tungsten phosphide (#109); r2SCAN meta-GGA; average volume per atom: 14 Å³/atom [lab value: WP (Pnma): volume = 14.39 Å³/atom (diffraction)]
WAlSe2S2 (#65); HSE06 hybrid DFT; calculated band gap: 0.0 eV
WAu4 (#166); AM05; average volume per atom: 17 Å³/atom
BaAu2Ga (#166); r2SCAN meta-GGA; density of states N(E) averaged over approximately E_F ± 0.2 eV: 0.434 states/eV per atom; mean carrier speed at the Fermi energy: 7.459 10⁵ m/s; intraband plasma frequency ω_p (isotropic average): 5.607 eV; ω_p (basal plane): 6.701 eV; mean ρ_0 × λ over crystal directions: 14.62 10⁻¹⁶ Ω m²; ρλ figure of merit for basal-plane transport: 10.49 10⁻¹⁶ Ω m²
B2Ga2Al3As7 (#160); HSE06 hybrid DFT; calculated band gap: 1.0 eV
HfZr3Pt2 (#99); optB88-vdW; average volume per atom: 20 Å³/atom
Ta2Nb5 (#139); optB88-vdW; density of states N(E) averaged over approximately E_F ± 0.2 eV: 1.517 states/eV per atom
yttrium nitride (#194); HSE06 hybrid DFT; calculated minimum vertical band gap: 1.976 eV [lab value: YN (Fm-3m): smallest direct gap = 1.45 eV (powder, optical absorption edge)]
Al2BiSe (#166); PBEsol+SOC; density of states N(E) averaged over approximately E_F ± 0.2 eV: 0.343 states/eV per atom
Nb2MoO8 (#1), (001) plane strained biaxially by +2.4%, remaining dimensions unchanged; r2SCAN meta-GGA (remark: without LO-TO splitting); top zone-centre optical mode: 926 1/cm
Ta4Nb3 (#191), biaxial ε_∥ = -3.6%, (0001) plane; r²SCAN-L; average volume per atom: 18 Å³/atom
CuPbSeTe (#31); r²SCAN+rVV10; D_calc: 7.207 g/cm³; average nearest-neighbour interatomic distance: 2.548 Å; unit-cell parameter a: 4.229 Å; unit cell dimension b: 10.44 Å; c: 4.984 Å; average distance from the Cu site to its 3 nearest neighbors: 2.364 Å
Cs2RbBr3 (#164); DFT (PBEsol); elastic stiffness coefficient c33: 17.69 GPa; elastic stiffness coefficient c44: 10.18 GPa; Poisson's ratio (Voigt–Reuss–Hill average): 0.297; speed of sound (longitudinal, polycrystalline): 2.389 km s⁻¹; polycrystalline transverse sound velocity: 1.283 km s⁻¹; elastic-constant Debye temperature T_D: 120.4 K
ZrV5Ga2N2 (#38); PET-OMat-S (machine-learned potential); polycrystalline shear modulus in the Voigt-Reuss-Hill approximation: 76.22 GPa; Young's modulus (Voigt–Reuss–Hill average): 197.4 GPa; largest normal-mode wavenumber at the simulation cell's Brillouin-zone center: 616.2 1/cm; mixing enthalpy with respect to Cmcm Zr3GaN and Cmcm V3GaN: 41.55 meV atom⁻¹; Poisson's ratio (Voigt–Reuss–Hill average): 0.295; speed of sound (longitudinal, polycrystalline): 6.280 km s⁻¹
potassium hexafluoroosmate(V) (#166); vdW-DF-C09; highest spin magnetic moment among all atomic sites: 2.014 μB
SrCaAsBr (#160); DFT (PBEsol); orientationally averaged effective hole mass (harmonic average): 0.544 m_e; polycrystalline shear modulus in the Voigt-Reuss-Hill approximation: 19.02 GPa; Young's modulus (Voigt–Reuss–Hill average): 47.73 GPa; elastic stiffness coefficient c11: 65.25 GPa; elastic stiffness coefficient c12: 21.05 GPa